First-principles data

Compound; Symmetry; System; Method; Remark; Result; expt.
rhombohedral CdMg4S4Te; R3m; -; PET-OMat-S (machine-learned potential); -; V/N 25.5 A^3/atom; -
tetragonal Na2TaNbO6; P4/mmm; -; HSE06@PBE; -; calculated lowest direct band-gap energy E_dir 3.836 eV; -
monoclinic KFeSn3O8; Cm; -; PBE+U; -; "unit cell dimension a 14.89 Å; unit-cell edge length b 3.211 Å; c 10.49 Å; β angle of the conventional unit cell 134.3 °"; -
YZn2; Fd-3m; -; MACE-MPA-0 (machine-learned potential); -; V/N 19.0 A^3/atom; -
monoclinic Al3P2As; Cm; -; MACE-MPA-0 (machine-learned potential); -; lowest ω_opt(Γ) (< 0 if imaginary) 83.58 cm^-1; -
trigonal Hf3Ti3C4; P3m1; -; MACE-MPA-0 (machine-learned potential); without LO-TO splitting; highest phonon wavenumber at q = 0 (without LO–TO splitting) 603 cm^-1; -
trigonal Ge2Ga2Se5; P-3m1; at p = 4 GPa; rev-vdW-DF2; -; D(E) averaged from about 0.2 eV below to about 0.2 eV above E_F 0.186 states/eV per atom; -
tetragonal Ga2TeSe; P4/mbm; -; DFT-PBE; -; E_f -0.34 eV atom⁻¹; -
orthorhombic Mn2AlGa2; Cmmm; -; MACE-MPA-0 (machine-learned potential); without LO-TO splitting; highest phonon wavenumber at q = 0 (without LO–TO splitting) 289 cm^-1; -
beta-GaS; P63/mmc; -0.75% biaxial strain parallel to (0001); MACE-MPA-0+D3(BJ) (machine-learned potential); -; V/N 21.8 A^3/atom; unstrained GaS (P63/mmc): volume = 21.57 Å³/atom (diffraction)
Ag2TaNbO6; R3; +4.5% biaxial strain in the (0001) plane; DFT-PBEsol; -; calculated lowest direct band-gap energy E_dir 1.860 eV; -
rhombohedral BiRuO3; R3m; -; MACE-MPA-0 (machine-learned potential); -; "Hill-averaged shear modulus G_H 42.71 GPa; VRH-averaged elastic modulus E 114.3 GPa; stiffness matrix element C11 179.8 GPa; stiffness matrix element C12 97.81 GPa; stiffness matrix element C13 85.44 GPa; stiffness matrix element C33 163.1 GPa"; -
cubic Li2S; Pn-3m; -; DFT-PBEsol; -; V/N 23.4 A^3/atom; Li2S (Fm-3m): volume = 15.62 Å³/atom (diffraction)
orthorhombic Ta2O5; Pmmn; uniaxial [010] strain of +0.75%; DFT-PBEsol; -; "maximum first-shell bond length around tantalum 2.210 Å; mean transverse strain ε_trans -0.216 %"; -
FeCoSi4; R-3m; at 15 GPa; optB88-vdW; -; V/N 12.1 A^3/atom; -
cubic TiPtSi; F-43m; -; rVV10; -; E_f -0.85 eV atom⁻¹; -